cubic indium(III) phosphide(110) slab [F-43m], 4.2 Å slab by PBE0@PBE -> electron affinity 3.01 eV; vs expt.: electron affinity = 4.4 eV ((110) face, derived from the photoelectric threshold)
monoclinic strontium zinc tungstate (Sr2ZnWO6) [P2_1/c], (010) face, 8.5 Å slab by DFT (PBE) -> electron affinity 3.49 eV
rhombohedral potassium yttrium tetrafluoride (KYF4) [R-3m], (11-20) face, 6.0 Å slab by DFT (PBEsol) -> electron affinity 1.88 eV
orthorhombic magnesium tin sulfide Mg2SnS3(010) slab [Immm], 5.5 Å slab by optB86b-vdW -> electron affinity 2.90 eV
rhombohedral GeBi2SeTe3 [R3m], isolated sheet, 1-layer slab by LAK (remark: doubtful) -> electron affinity 4.03 eV
Sc3In2N5 [Immm], (010) surface, 9.1 Å film by r2SCAN meta-GGA -> electron affinity 2.41 eV
chalcopyrite AgGaS2 [I-42d], (110) surface, 6.1 Å film by SCAN -> electron affinity 3.87 eV
monoclinic ordered Sn0.5Ge0.5Te(010) slab [Cm], 6.4 Å slab by DFT (PBE) -> electron affinity 4.25 eV
trigonal ordered Ge0.5SiSn0.5C(11-20) slab [P3m1], 7.0 Å slab by PBE+D3(BJ) -> electron affinity 4.34 eV
rhombohedral cadmium(II) iodide (CdI2) [R-3m], isolated sheet, 2 monolayers by PBE+D3 -> electron affinity 3.88 eV
rutile stannic oxide(100) slab, 11.9 Å slab by DFT-LDA -> electron affinity 6.91 eV; vs expt.: SnO2 (P42/mnm): electron affinity = 4.8 eV
trigonal beryllium magnesium oxide BeMgO2(11-20) slab [P3m1], 4.5 Å slab by HSE06@PBE -> electron affinity 1.93 eV